First-principles data

formula, space group, case, method, remark, result, observed
As2In3P, P3m1, +3% biaxial strain in the (0001) plane, GFN1-xTB (tight binding), -, volume per atom 28.4 Å³/atom, -
delafossite AlCuO2, R-3m, -, rigid-ion Morse (force field), -, volume per atom 9.8 Å³/atom, volume = 10.04 Å³/atom (diffraction)
Mg2S3Sn, P-3m1, -, GGA-PBEsol, -, E_f -1.10 eV atom⁻¹, -
Hf3Zr2S5Te5, P3m1, +1.5% biaxial strain in the (0001) plane, PBE+D3(BJ), -, "total energy per atom referenced to zero strain 3.929 meV atom⁻¹; average in-plane normal stress (+ tensile, − compressive) 1.728 GPa", -
O3PbZr, Amm2, -0.8% biaxial strain in the (010) plane, PET-OMat-S (machine-learned potential), -, volume per atom 14.8 Å³/atom, unstrained O3PbZr (Amm2): volume = 14.36 Å³/atom (diffraction)
GaIn3Se4, P3m1, +2% uniaxial strain along [1-100], PBE0@PBE, -, calculated VBM–CBM gap 1.45 eV, -
CrMoN2, P-3m1, -, TPSS, -, DOS within ~0.2 eV of EF 0.672 states/eV per atom; mean carrier speed at the Fermi energy 4.391 10⁵ m/s, -
Fe3Li3O8Te, R-3m, "+1.6% uniaxial strain along [0001], other dimensions held", r²SCAN+rVV10, -, calculated VBM–CBM gap 0.00 eV, -
C15 Zn2Zr, -, -, GGA-PBEsol, -, volume per atom 16.0 Å³/atom, volume = 16.86 Å³/atom (diffraction)
BaO6SrTi2, Fm-3m, -3% uniaxial strain along [111], GGA-PBE, -, reciprocal of the direction-averaged inverse hole effective mass 1.146 m0, -
CoFePt, I4mm, -, PET-OMat-S (machine-learned potential), -, E_f -0.08 eV atom⁻¹, -
RbGeBr3, Pm-3m, at 2 GPa, PW91, -, VRH shear modulus G 14.67 GPa; Hill-averaged Young's modulus 38.09 GPa; elastic stiffness constant C11 67.79 GPa; elastic stiffness constant C12 13.40 GPa; elastic stiffness constant C44 9.45 GPa, -
Ca2MnO8Ti2, C2/m, -, r²SCANh, -, magnetic moment per atom 0.23 μB/atom, -
AuCu3Ge4, P2/m, -, PET-OMAD-S (machine-learned potential), without LO-TO splitting, highest optical phonon frequency at Γ 275 cm^-1, -
HfN2Zr, P-6m2, +3.6% uniaxial strain along [0001], GGA-PBEsol, -, "DOS within ~0.2 eV of EF 0.322 states/eV per atom; total energy per atom referenced to zero strain 22.97 meV atom⁻¹; uniaxial stress (+ tensile, − compressive) 17.06 GPa", -
Ga2SSe, P-6m2, +2% uniaxial strain along [1-100], optB88-vdW, -, reciprocal of the direction-averaged inverse hole effective mass 0.253 m0, -
SnMgO2, P4mm, -, SCAN, -, calculated minimum direct band gap 2.369 eV, -
delafossite CuO2Sc, R-3m, at 6 GPa, GGA-PBE, -, DOS within ~0.2 eV of EF 1.061 states/eV per atom; mean carrier speed at the Fermi energy 1.644 10⁵ m/s, -
Ni3PtSi4, Amm2, -, GGA-PBEsol, -, E_f -0.56 eV atom⁻¹, -
MoS4W, -, "sheet, +1% biaxial strain in its plane", r²SCAN, -, CBM depth below vacuum 4.35 eV, -
HfCr2Ta3N6, Pmm2, -, MACE-MPA-0 (machine-learned potential), -, lowest optical-branch frequency at the BZ center (negative for an imaginary mode) -53.29 cm^-1, -
BiHgNSi, P3m1, -, optB88-vdW, -, DOS within ~0.2 eV of EF 0.163 states/eV per atom; mean carrier speed at the Fermi energy 2.854 10⁵ m/s; VRH shear modulus G 9.12 GPa; Hill-averaged Young's modulus 25.80 GPa; elastic stiffness constant C11 83.21 GPa; elastic stiffness constant C12 39.58 GPa, -
C3Si5, Pm, -, GFN1-xTB (tight binding), -, volume per atom 13.8 Å³/atom, -
AlInN2, R3m, "+2% biaxial strain in the (0001) plane, other dimensions held", HSE06@PBE, -, calculated VBM–CBM gap 1.81 eV, "Al0.5In0.5N (alloy, wurtzite, P63mc): optical gap = 2.56 eV (film, sputtered on sapphire, degenerate n-type 10^20-10^21 cm-3, Burstein-Moss shifted)"